First-principles data

crystal  space group  system  measured  method  remark  result
InGaO3 II  -  Pb dopant on an In site (Pb_In), 16.7% Pb  undoped InGaO3 (β-Ga2O3 type, C2/m): band gap 3.3 eV (approximate)  HSE  -  theoretical largest energy gap near the Fermi level 1.602 eV; theoretical E_LUMO − E_HOMO 0.000 eV
Si2CN4  Pc  Pd substituting for Si, 1 in 8  -  B1WC  -  theoretical largest energy gap near the Fermi level 2.456 eV; theoretical E_LUMO − E_HOMO 1.369 eV
SbTe  P-3m1  Be substituting for Sb (site 2 of 3), 1 in 18  -  r2SCAN+rVV10  -  lattice constant a 4.265 angstrom; unit cell dimension c 24.53 angstrom; average distance from the dopant site to its 6 nearest neighbors 3.155 angstrom; relative change in mean atomic volume -0.723 %
MgLaNiAl  -  (110) film, about 8 Å thick (on the ordered crystal's own axes), with In for the outermost Al  -  GGA-PBEsol  -  near-Fermi-level density of states (DOS, window half-width ≈ 0.2 eV) 0.785 states/eV per atom
GeS2  #43  Te dopant on a Ge site (Te_Ge) (site 2 of 2), 1 in 12  -  HSE  -  substitution energy E_sub 2.24 eV
Na4InBr5  -  (100) film, about 14 Å thick ({310} on the underlying cubic axes)  -  optB88-vdW  -  E_vac − E_CBM 2.20 eV
ScInGe2O7  C2  -  -  r2SCANh  -  theoretical largest energy gap near the Fermi level 4.513 eV; theoretical E_LUMO − E_HOMO 4.513 eV
SrHfO3  #62  K dopant on a Sr site (K_Sr), 1 in 8  -  HSE  -  total magnetization of the cell 1 μ_B; largest single-site spin moment (m_max) 0.103 μ_B
Cd2HgTe3  #9  (010)-oriented surface, 20.7 Å film  -  mBEEF  -  valence band maximum below the vacuum level 5.53 eV
CrFe2Ni5  I4/mmm  -  -  WC  doubtful  net spin moment 0.65 μB per atom
Ca3Al2O6  #139  -  -  GGA-PBEsol  -  electron effective mass m* 0.56 m₀
Cu3AsS4  P-43m  In substituting for As, 1 in 4  -  r²SCAN  -  substitution energy E_sub -1.69 eV
Sr2HfS4  #55  (100)-oriented surface, 7.3 Å film  -  GGA-PBEsol  -  specific surface energy 0.87 J/m²
Ga2Te5  #87  (101)-oriented surface, 15.4 Å film  Ga2Te5 (I4/m): smallest direct gap 1.36 eV (film, optical absorption corrected for scattering)  N12-SX  -  theoretical energy gap 1.47 eV
Ni3Sn  #139  -  -  LDA  -  near-Fermi-level density of states (DOS, window half-width ≈ 0.4 eV) 0.987 states/eV per atom
CoNi7Ge4  #6  Cu dopant on a Ni site (Cu_Ni) (site 2 of 7), 1 in 14  -  HSE  -  substitution energy E_sub 0.73 eV